{"formula": "Sn2SSe2Te", "sg": "Pm", "case": "two-dimensional structure, 1L", "xc": "r2SCAN+D3(BJ)", "remark": "doubtful", "electron affinity [eV]": 5.47}
{"formula": "trigonal Te", "sg": "P3121", "case": "(0001) surface, 6.0 Å film", "xc": "PBEsol+D3(BJ)", "electron affinity [eV]": 4.98, "expt.": "Te (P3121): electron affinity = 4.44 eV (298 K)"}
{"formula": "SnO", "sg": "Pmn21", "case": "two-dimensional structure, 2 layers thick", "xc": "rev-vdW-DF2", "electron affinity [eV]": 3.27, "expt.": "SnO (P4/nmm): electron affinity = 3.8 eV (printed film about 4 nm thick, UPS)"}
{"formula": "Pb4SnTe5(11-20) slab", "sg": "R-3m", "case": "4.5 Å slab", "xc": "HSE06", "electron affinity [eV]": 3.47}
{"formula": "CsGaS2-mC16(001) slab", "sg": "C2/c", "case": "11.0 Å slab", "xc": "HSE06@PBE", "electron affinity [eV]": 2.32}
{"formula": "cubic Ag2O(111) slab", "case": "8.1 Å slab", "xc": "LDA", "electron affinity [eV]": 5.01}
{"formula": "hexagonal GaTe", "sg": "P63/mmc", "case": "two-dimensional structure, 1L", "xc": "PBE+D3(BJ)", "electron affinity [eV]": 3.79}
{"formula": "Ga3Se2S", "sg": "Cm", "case": "two-dimensional structure, 1L", "xc": "LDA", "electron affinity [eV]": 3.92}
{"formula": "wurtzite CdS(11-20) slab", "case": "12.6 Å slab", "xc": "PBE", "electron affinity [eV]": 4.45, "expt.": "CdS (P63mc): electron affinity = 4.5 eV"}
{"formula": "alpha-GeTe", "sg": "R3m", "case": "(11-20) surface, 4.2 Å film", "xc": "revPBE+SOC", "electron affinity [eV]": 3.88, "expt.": "GeTe (R3m): electron affinity = 4.2 eV (2e+20 carriers per cm³, from Al-Al2O3-GeTe junction, tunnelling)"}
{"formula": "InSe", "sg": "R3m", "case": "two-dimensional structure, 1L", "xc": "TPSS", "electron affinity [eV]": 4.25, "expt.": "InSe (layered, R3m): electron affinity = 4.45 eV (few layers)"}
{"formula": "ordered Hf0.5Zr0.5S2", "sg": "C2/m", "case": "two-dimensional structure, 3 layers thick", "xc": "r2SCAN+D3(BJ)", "electron affinity [eV]": 5.27}